Benchmark for Mn2VO4(OH) (Pnma)

Volume: calculated: r2SCAN+U 11.55 Å³/atom | measured: 11.62 Å³/atom (293 K, diffraction)